{"formula": "CaLaAuCu", "sg": "No. 38", "xc": "DFT-r2SCAN", "volume [Å³ per atom]": 25.5}
{"formula": "SrTiO3", "sg": "Imma", "xc": "DFT (LDA)", "volume [Å³ per atom]": 11.5, "measured": "SrTiO3 (Pm-3m): volume 11.85 Å³/atom (diffraction)"}
{"formula": "wolframite-type MgWO4", "sg": "P2/c", "xc": "DFT-PBEsol", "volume [Å³ per atom]": 10.9, "measured": "volume 10.98 Å³/atom (diffraction)"}
{"formula": "ZrPtS₄", "sg": "No. 12", "xc": "rVV10", "volume [Å³ per atom]": 21.2}
{"formula": "MgCdHg3Te5", "sg": "R3m", "xc": "DFT-r2SCAN", "volume [Å³ per atom]": 35.1}
{"formula": "Ba₂CN₂Cl₂", "sg": "No. 12", "xc": "DFT-PBEsol", "volume [Å³ per atom]": 24.0}
{"formula": "Hf₃N", "sg": "No. 182", "xc": "DFT (LDA)", "volume [Å³ per atom]": 16.5}
{"formula": "NiRhF₆", "sg": "No. 148", "case": "ε_biax = -1.2% in the (0001) plane", "xc": "DFT-r2SCAN", "volume [Å³ per atom]": 11.6}
{"formula": "aluminium phosphide (AlP)", "sg": "No. 136", "xc": "DFT-r2SCAN", "volume [Å³ per atom]": 21.5}
{"formula": "HfTi4MoN6", "sg": "P4/mmm", "xc": "DFT-PBEsol", "volume [Å³ per atom]": 9.8}
{"formula": "ZnPb₂Se₃", "sg": "No. 164", "xc": "HISS+SOC", "volume [Å³ per atom]": 25.3}
{"formula": "Mg2CdO3", "sg": "P-3m1", "case": "at 6 GPa", "xc": "HSE12", "volume [Å³ per atom]": 10.1}
{"formula": "Ni₇Ge", "sg": "No. 225", "case": "ε_biax = +1.2% in the (001) plane", "xc": "PET-OMat-S (machine-learned potential)", "volume [Å³ per atom]": 11.1}
{"formula": "TiMoSi₃C₅", "sg": "No. 156", "case": "ε_biax = -1% in the (0001) plane", "xc": "DFT-PBEsol", "volume [Å³ per atom]": 11.1}
{"formula": "GePbN2O", "sg": "Cm", "xc": "DFT-r2SCAN", "volume [Å³ per atom]": 16.8}
{"formula": "BeZn3SeTe3", "sg": "Cm", "xc": "DFT-r2SCAN", "volume [Å³ per atom]": 25.6}